Calculated properties

Zr₂VAl₃ in R3̄m, #166 | r2SCAN | largest atomic magnetic moment 2.08 Bohr magnetons | saturation magnetic polarisation Js 0.00 T | absolute DOS spin polarization at EF 0.00 % | energy by which FM order is favored over the best competing order -347 meV per magnetic atom
LaYFeVO₆ in P2₁, #4 | r2SCAN+U | largest atomic magnetic moment 3.93 Bohr magnetons | saturation magnetic polarisation Js 0.30 T | energy by which FM order is favored over the best competing order -58 meV per magnetic atom
Li₃CuMn₈O₁₆ in Pmm2, #25 | r2SCAN+U (remark: the magnetic order is undecided) | largest atomic magnetic moment 3.43 Bohr magnetons | saturation magnetic polarisation Js 0.82 T | energy by which FM order is favored over the best competing order -2 meV per magnetic atom
NiF₃ in C2/c, #15 | r2SCAN+U | largest atomic magnetic moment 1.00 Bohr magnetons | saturation magnetic polarisation Js 0.27 T | absolute DOS spin polarization at EF 100 %
RbCuCoO₂ in P2₁, #4 | r2SCAN+U (remark: the magnetic order is undecided) | largest atomic magnetic moment 2.47 Bohr magnetons | saturation magnetic polarisation Js 0.05 T | energy by which FM order is favored over the best competing order -56 meV per magnetic atom
Ni₃BiN in I4̄m2, #119 | r2SCAN+rVV10 (remark: the magnetic order is undecided) | largest atomic magnetic moment 0.25 Bohr magnetons | saturation magnetic polarisation Js 0.07 T | absolute DOS spin polarization at EF 15 % | energy by which FM order is favored over the best competing order 0.0 meV per magnetic atom
Sr₂MnO₃ in Pmn2₁, #31 | r2SCAN | largest atomic magnetic moment 3.83 Bohr magnetons | saturation magnetic polarisation Js 0.00 T | energy by which FM order is favored over the best competing order -136 meV per magnetic atom
NiAs2S4 in R-3m | r2SCAN+rVV10 | largest atomic magnetic moment 1.30 Bohr magnetons | saturation magnetic polarisation Js 0.00 T | energy by which FM order is favored over the best competing order -3 meV per magnetic atom
Mg2AlCr2F15 in P1 | r2SCAN+U (remark: the magnetic order is undecided) | largest atomic magnetic moment 1.61 Bohr magnetons | saturation magnetic polarisation Js 0.18 T | energy by which FM order is favored over the best competing order 0.0 meV per magnetic atom
VPdCuP2 in Pnma | r2SCAN+rVV10 (remark: the magnetic order is undecided) | largest atomic magnetic moment 0.29 Bohr magnetons | saturation magnetic polarisation Js 0.00 T | absolute DOS spin polarization at EF 0.00 % | energy by which FM order is favored over the best competing order -1 meV per magnetic atom
4H-BaMnO₃ | r2SCAN+U | largest atomic magnetic moment 2.56 Bohr magnetons | saturation magnetic polarisation Js 0.00 T | energy by which FM order is favored over the best competing order -56 meV per magnetic atom [measured: BaMnO3 (P63cm): ordered moment = 1.31 μB (for Mn, at 1.7 K, by neutron diffraction, on a powder)]
Cr₃AlC in Pm3̄m, #221 | r2SCAN | largest atomic magnetic moment 1.98 Bohr magnetons | saturation magnetic polarisation Js 1.33 T | absolute DOS spin polarization at EF 24 % | energy by which FM order is favored over the best competing order 6 meV per magnetic atom
BaC in Amm2, #38 | r2SCAN+rVV10 | largest atomic magnetic moment 0.08 Bohr magnetons | saturation magnetic polarisation Js 0.00 T | absolute DOS spin polarization at EF 0.00 %
Sc₂V₃Sb₄ in P2₁/m, #11 | r2SCAN+rVV10 (remark: the magnetic order is undecided) | largest atomic magnetic moment 2.34 Bohr magnetons | saturation magnetic polarisation Js 0.08 T | absolute DOS spin polarization at EF 8 %
Mg₃Fe₅Mo₄O₁₆ in P1̄, #2 | r2SCAN+U (remark: the magnetic order is undecided) | largest atomic magnetic moment 3.76 Bohr magnetons | saturation magnetic polarisation Js 0.37 T | energy by which FM order is favored over the best competing order -218 meV per magnetic atom
Mn₅GaN₂ in Cmcm, #63 | r2SCAN | largest atomic magnetic moment 3.24 Bohr magnetons | saturation magnetic polarisation Js 0.80 T | absolute DOS spin polarization at EF 8 % | energy by which FM order is favored over the best competing order -117 meV per magnetic atom